PBEsol+U run on tetragonal MgLa2Y [P4mm, No. 99] finished: volume per atom = 30.7 Å³ per atom
r2SCAN run on tetragonal EuCoGe3 [I4mm, No. 107] finished: magnetic moment per atom = 1.33 Bohr magnetons per atom
HSE06 run on monoclinic Hg3Al3Sb3SO2 [Cm, No. 8] (remark: doubtful) finished: directional harmonic mean hole mass ⟨1/mh*⟩⁻¹ = 0.285 mₑ
MACE-MPA-0 (machine-learned potential) run on rhombohedral ZnCd3O8 [R-3, No. 148] finished: bulk modulus K = 120 GPa
PBEsol run on trigonal Cd3Sn3Se5Te [P3m1, No. 156] finished: volume per atom = 32.5 Å³ per atom
DD-r²SCANH run on rhombohedral B2PSb [R3m, No. 160] finished: theoretical band gap = 0.92 eV
LDA run on NaScOsH6 [F-43m], at 8 GPa (remark: without LO-TO splitting) finished: highest phonon wavenumber at q = 0 (without LO–TO splitting) = 2033 cm-1
LDA run on Sr2YScAg4Zn2 [C222] finished: volume per atom = 22.3 Å³ per atom
vdW-DF2 run on tetragonal MgZn3O4 [P-4m2, No. 115], +2% biaxial strain in the (001) plane finished: total energy per atom referenced to zero strain = 3.125 meV/atom, half-trace of the in-plane stress tensor (compression negative) = 2.011 GPa
r2SCAN run on tetragonal InAl2PAs2 [I-4m2, No. 119], -2% uniaxial strain along [110] finished: minimum optical phonon frequency ω_min at the Γ point (imaginary modes negative) = 67.44 cm-1, direction-averaged lattice contribution to the thermal conductivity at 300 K = 21.81 W/(m·K), lattice thermal conductivity perpendicular to the c axis at 300 K = 25.59 W/(m·K), isotopically pure lattice thermal conductivity κ_pure at 300 K, averaged over x, y and z = 21.85 W/(m·K)
PBEsol run on tetragonal Mg4TaO5 [I4/m, No. 87] finished: near-Fermi-level density of states (DOS, window half-width ≈ 0.2 eV) = 0.509 states/eV per atom
r²SCAN+SOC run on B2 CoSi, -1.5% biaxial strain in the (001) plane finished: near-Fermi-level density of states (DOS, window half-width ≈ 0.2 eV) = 0.475 states/eV per atom, largest on-site spin moment = 0.866 μB, maximum magnitude of the site-projected orbital moment = 0.015 μB
PET-MAD-S 1.6 (machine-learned potential) run on T′-La2CuO4 [I4/mmm, No. 139], +3% biaxial strain in the (110) plane, other dimensions held (remark: without LO-TO splitting) finished: highest phonon wavenumber at q = 0 (without LO–TO splitting) = 460 cm-1; vs experimental value: unstrained La2CuO4 (Cmce): highest zone-centre phonon = 684 cm⁻¹ (10 K, infrared reflectance with Kramers-Kronig analysis)
HSE06 run on tetragonal BaRu2C2 [I4/mmm, No. 139], on the lattice of BaFe2C2 finished: minimum optical phonon frequency ω_min at the Γ point (imaginary modes negative) = 99.29 cm-1
HSE06 run on orthorhombic WGe5C6 [C222, No. 21], at 6 GPa finished: theoretical band gap = 0.00 eV
HISS+SOC run on hexagonal La3CdAl3Ge2 [P-62m, No. 189] finished: near-Fermi-level density of states (DOS, window half-width ≈ 0.2 eV) = 0.259 states/eV per atom
PBEsol run on cubic MgTe [F-43m, No. 216], -1.2% uniaxial strain along [001] finished: volume per atom = 33.3 Å³ per atom; vs experimental value: unstrained MgTe (P63mc): volume = 32.42 Å³/atom (diffraction)
HSE06 run on tetragonal Ti2VSi2 [P4/mbm, No. 127] finished: E_f = -0.79 eV atom⁻¹
r2SCAN run on orthorhombic GaAl3P2As2 [Amm2, No. 38], at 2 GPa finished: unit-cell parameter a = 3.909 Å, b = 7.816 Å, length of lattice vector c = 11.05 Å, mass density = 3.565 g cm⁻³, mean nearest-neighbour (NN) spacing = 2.379 Å, d_min(Ga–first shell) = 2.370 Å
WC run on AlB2-type NbB2 finished: near-Fermi-level density of states (DOS, window half-width ≈ 0.4 eV) = 0.348 states/eV per atom
PBEsol run on tetragonal Ag4In [I4/m, No. 87] finished: near-Fermi-level density of states (DOS, window half-width ≈ 0.4 eV) = 0.279 states/eV per atom, arithmetic mean of the Voigt and Reuss shear moduli = 22.87 GPa, isotropic Young's modulus in the Voigt–Reuss–Hill (VRH) scheme = 64.04 GPa, elastic stiffness c11 = 132.1 GPa, elastic stiffness c12 = 88.24 GPa, elastic stiffness c13 = 100.5 GPa
r²SCAN+D3(BJ)-ATM run on tetragonal Cs2CdCl2Br2 [I4/mmm, No. 139] finished: E_f = -1.93 eV atom⁻¹
r2SCAN run on orthorhombic Mg2Cd3S5 [Imm2, No. 44] finished: highest Γ-point phonon frequency of the simulation cell = 354.6 cm-1
PBEsol+D3(BJ) run on tetragonal Au2ZnSiS4 [I-4, No. 82] finished: volume per atom = 19.5 Å³ per atom